Computed values

[AMSET without the carriers' screening of phonons (r2SCAN's bands fitted to HSE06's, with spin-orbit coupling)] Be₄Te₃Se in I4̄2m, temperature: 900, bands: hse06, carriers: electrons, doping: 19: n-type Seebeck coefficient S (10¹⁹ cm⁻³, 900 K, AMSET) = -413 μV/K, peak n-type thermoelectric power factor S²σ at 900 K from AMSET = 32.4 μW/(cm K²), n-type PF_max at 900 K (AMSET, best axis) = 33.1 μW/(cm K²), AMSET peak σS² along the most favourable axis divided by σS² along the least favourable axis at equal n-type doping and 900 K = 1.1, maximum n-type thermoelectric figure of merit at 900 K for an assumed κL = 1.42
[r2SCAN's bands fitted to HSE06's (with spin-orbit coupling)] cubic antiperovskite Ca₃PN: input bandgap (HSE06+SOC) = 1.60 eV
[r2SCAN+rVV10] beta-Ag₂Te in P2₁/c: shear modulus = 17 GPa, E-modulus = 47 GPa
[r²SCAN] EuGd₂Te₄ in P2/m: calculated bandgap = 0.00 eV
[HSE06 with spin-orbit coupling] Sn₃Te₄ in R3̄m: energy gap Eg from HSE06 with spin-orbit interaction = 0.00 eV, HSE06 topological band gap = 0.00 eV
[r²SCAN] La₁₁Sn₁₀ in I4/mmm: magnetization M = 0.00 μ_B/atom
[HSE06] RbPt₂Se₃ in R3̄m: calculated minimum vertical gap between the valence and conduction bands = 1.72 eV
[PBEsol, Reuss's bound at 300 K] Hf₃SnO₈ in P1: BR (300 K, PBEsol) = 202.5 GPa
[r2SCAN's bands fitted to HSE06's (with spin-orbit coupling)] Ba2InO3I in P4/nmm: input bandgap (HSE06+SOC) = 2.57 eV
[DD-r2SCANH with spin-orbit coupling] lanarkite (Pb₂O(SO₄)): calculated bandgap = 5.22 eV
[HSE06] Na₂InTi(PO₄)₃ in Cc: calculated minimum vertical gap between the valence and conduction bands = 4.14 eV
[r²SCAN] PtInGe(100) in P4/nmm: surface energy per unit area = 0.94 J/m^2
[r²SCAN] Ba₂Pb₃O₈ in C2/m: density = 7.35 g/cm3, energy relative to the most stable decomposition products = 0 meV atom⁻¹, E_coh = 4.38 eV per atom
[Boltzmann equation in r2SCAN] BaNb2O6 in C2221: relative coherence contribution to the lattice thermal conductivity at room temperature (BTE, r2SCAN) = 34.00 %, r2SCAN Boltzmann-transport lattice thermal conductivity anisotropy (highest/lowest direction) at room temperature = 1.29, κ_lat along the lowest-conductivity axis (T = 300 K, BTE, r²SCAN) = 1.79 W/(m·K), average phonon linewidth-to-frequency ratio at room temperature from the Boltzmann transport equation with r2SCAN = 3.72 %, orientationally averaged κ_lat at room temperature from r2SCAN = 1.97 W/(m·K)
[r²SCAN] Lu₂Mo₄O₁₅ in P2₁/c: bulk modulus B0 = 51 GPa
[r²SCAN] Ni6Si2B in P-62m: density = 7.73 g/cm3, energy relative to the most stable decomposition products = -16 meV atom⁻¹, E_coh = 5.29 eV per atom, DOS at EF = 0.41 per eV per atom
[r²SCAN] HgMn₂Te₄ in Fd3̄m: shear modulus = 11 GPa, E-modulus = 30 GPa
[r²SCAN] La4ThSb5 in I4/m: magnetization M = 0.00 μ_B/atom
[the Boltzmann equation for a metal (r2SCAN, scaled by Ziman's formula, with PBEsol's spin-orbit correction)] Rh₂Sn₃ in P6₃/mmc: electrical resistivity due to phonon scattering at 77 K in the Ziman approximation, using r2SCAN with any correction for spin-orbit interaction = 3.15 μΩ·cm
[r2SCAN+rVV10] KBaPSe₄ in Pnma: density = 4.02 g/cm3, energy relative to the most stable decomposition products = -1 meV atom⁻¹, E_coh = 3.71 eV per atom
[r2SCAN+rVV10] Cu₃TaTeS₃ in R3m: cell volume per atom = 21.5 Å^3/atom
[Boltzmann equation in the hybrid HSE06] CdZn4Te5 in P3m1: fractional contribution of the wave-like channel to κph at room temperature (BTE, HSE06 force constants) = 1.99 %, lattice thermal conductivity anisotropy ratio κ_max/κ_min at room temperature (BTE, HSE06) = 1.65, smallest principal value of the HSE06 BTE lattice thermal conductivity tensor at room temperature = 4.66 W/(m·K), phonon ⟨Γ/ω⟩ at room temperature (HSE06, BTE) = 1.19 %, HSE06 lattice thermal conductivity κ_lat at room temperature, averaged over x, y and z = 6.66 W/(m·K)
[r²SCAN] rock-salt InP in Fm3̄m: enthalpy of formation = -0.10 eV per atom; vs measured: InP (F-43m): formation enthalpy = -75 kJ/mol (298 K, thermochemical tables)
[DD-RSH-CAM with spin-orbit coupling] MgHfO3 in R3c: calculated bandgap = 8.30 eV